Compound, Space group, Case, lab value, Method, Remark, Result
HgPbCl6, R-3, on the lattice of HgSnCl6, -, DFT-HSE06, -, calculated bandgap energy 1.7 eV
ZnCaBa2C4O12, Pm, -, -, DFT-PBEsol, -, lowest zone-centre optic mode frequency (negative when imaginary) -73.74 1/cm; average electronic part of the relative permittivity 3.068; mean long-wavelength refractive index 1.752
SnCs2I3Br, I4mm, -, -, DFT-HSE06, -, conduction-band effective mass 0.18 m₀
HfSe2BrCl, P1, -, -, HSE06+D3(BJ), -, enthalpy of formation -1.4 eV per atom
PtCdF6, R-3, -, volume 13.82 Å³/atom (diffraction), DFT-r2SCAN, -, mean atomic volume 14 A^3/atom
InCuAg, I4mm, "-4.5% biaxial strain in the (100) plane, other dimensions held", -, DFT-PBEsol, -, lowest zone-centre optic mode frequency (negative when imaginary) 140.2 1/cm
HfMgN2, I4_1/amd, -, -, r2SCAN+rVV10, -, enthalpy of formation -1.7 eV per atom
AlYLaCd, F-43m, -, -, DFT-r2SCAN, -, lowest zone-centre optic mode frequency (negative when imaginary) 101.0 1/cm
Ta2SrBa3S9, P-3m1, -, -, r2SCAN+D3(BJ)-ATM, -, conduction-band effective mass 0.36 m₀
Hg2CdZnTe4, I-4, -, -, mTASK, -, hole eff. mass (directional harmonic avg.) 0.149 m₀
NiCu5Pt2, I4/mmm, +1% biaxial strain in the (100) plane, -, DFT-r2SCAN, -, E(ε) − E(0) 2.333 meV per atom; direction-averaged in-plane stress σip (positive for tension) 3.032 GPa
YHOSe, P2_1/m, -, -, DD-r2SCANH, -, calculated minimum direct band gap 4.492 eV
ordered Zr0.5Ti0.5PtSi, P-4m2, "-2.4% biaxial strain in the (100) plane, other dimensions held", -, DFT-PBEsol, without LO-TO splitting, highest phonon wavenumber at q = 0 (without LO–TO splitting) 385 1/cm
HfZrCoNi, Amm2, +2% biaxial strain in the (001) plane, -, PET-OMat-S (machine-learned potential), without LO-TO splitting, highest phonon wavenumber at q = 0 (without LO–TO splitting) 214 1/cm
Cu3Au-type InPt3, -, +1.6% biaxial strain in the (111) plane, unstrained InPt3 (Pm-3m): volume 15.86 Å³/atom (diffraction), DFT-PBEsol, -, mean atomic volume 16 A^3/atom
Heusler InCu2Y, -, -, -, PET-OMAD-S (machine-learned potential), -, isotropic shear modulus μ (Hill approximation) 36.75 GPa; E_VRH 97.09 GPa; stiffness matrix element C11 128.1 GPa; stiffness matrix element C12 71.52 GPa; stiffness matrix element C44 43.79 GPa; Poisson's ratio (Voigt–Reuss–Hill average) 0.321
NiPtMo2, P4/mmm, -, -, DFT (LDA), -, mean atomic volume 14 A^3/atom
La2O2Se, I4/mmm, -0.5% biaxial strain in the (001) plane, -, DD-RSH-CAM, -, calculated bandgap energy 3.9 eV
CdB2SiO6, R-3, -, -, SCAN+rVV10, -, hole eff. mass (directional harmonic avg.) 1.648 m₀
PtRuCaSi2, I-4m2, -, -, DFT-r2SCAN, -, calculated bandgap energy 0.0 eV
ordered Ba0.5Ca1.5Zn, P4mm, -, -, DFT-r2SCAN, -, isotropic shear modulus μ (Hill approximation) 14.70 GPa; E_VRH 36.24 GPa; stiffness matrix element C11 45.34 GPa; stiffness matrix element C12 10.44 GPa; stiffness matrix element C13 13.91 GPa; stiffness matrix element C33 36.82 GPa
ordered Zr0.25Ti0.75N, I4/mmm, -, -, r2SCAN+SOC, -, mean atomic volume 10 A^3/atom
B1 SrSe, -, -2.4% biaxial strain in the (001) plane, -, mBEEF, -, E(ε) − E(0) 14.18 meV per atom; direction-averaged in-plane stress σip (positive for tension) -3.012 GPa
ordered Mg0.5Zn0.5TlF3, Fm-3m, -, -, mBJ, -, conduction-band effective mass 0.52 m₀